Simulation summary

Formula  Space group  System  experiment  Theory  Remark  Result
Ru3Co2Rh3  Pmm2  at 5 GPa  -  PBEsol  -  DOS near EF (about ±0.2 eV) 1.219 states/eV per atom; electron spin polarization in an energy window around EF 2.76 %; largest on-site spin moment 1.172 μ_B
Te  #58  -  Te (P3221): band gap = 0.33 eV  SG4  doubtful: the gap is so narrow that the bands may be crossed or inverted  calculated bandgap 0.10 eV
anti-ThCr2Si2-type Er2BiO2  #139  under 2.5 GPa  -  PBEsol  -  volume 19.0 Å3/atom
V2Sn2S7Se  #156  under 1 GPa  -  HISS  -  magnetic moment per atom 0.18 Bohr magnetons per atom
Pd9AuSn2  P-3m1  on the lattice of Ni9AuSn2  -  HSE06  -  DOS near EF (about ±0.4 eV) 0.266 states/eV per atom
PdPt2Sb2  #166  -  -  revTPSS  doubtful: it includes the strain energy of another functional's geometry  formation enthalpy -0.36 eV/atom
anatase-type ZrO2  -  -  -  PBEsol  -  relative total energy (Pca21 phase taken as zero) 34.79 meV per atom
In8As7Sb  #115  +3.6% isotropic strain within the (001) plane  -  SevenNet-0 (machine-learned potential)  -  energy relative to the unstrained structure 12.37 meV per atom; avg. in-plane stress (+ = tension) 1.783 GPa
Ba4Co  #221  -  -  r2SCAN  -  formation enthalpy 0.34 eV/atom
TiGeO4  #115  -  -  PBEsol  -  calculated bandgap 1.99 eV
Nb6Pd3Au  #38  -  -  r2SCAN+SOC  -  formation enthalpy -0.26 eV/atom
HfIrSi  #62  -  -  PBEsol  without LO-TO splitting  highest phonon wavenumber at q = 0 (without LO–TO splitting) 408 1/cm
Co3RuAg6Cu6  Pm  +1% uniaxial strain along [100], other dimensions held  -  r2SCAN  -  DOS near EF (about ±0.4 eV) 0.486 states/eV per atom; electron spin polarization in an energy window around EF -30.10 %; largest on-site spin moment 2.057 μ_B
Pb3BeS4  #123  -  -  MS-B86bl  -  formation enthalpy -0.29 eV/atom
Cs2CaCd2S4  #12  -  -  LDA  -  volume 26.3 Å3/atom
rhombohedral KNbO3  #160  -  KNbO3 (Amm2): density = 4.59 g/cm³ (298 K)  PBEsol  -  a-axis length 5.657 Å; lattice parameter c 6.945 Å; calculated density 4.659 g/cm³; average nearest-neighbor distance ⟨dNN⟩ 2.072 Å; shortest O–X distance (X in the first shell) 1.902 Å; longest center-to-vertex distance in the O coordination polyhedron 2.111 Å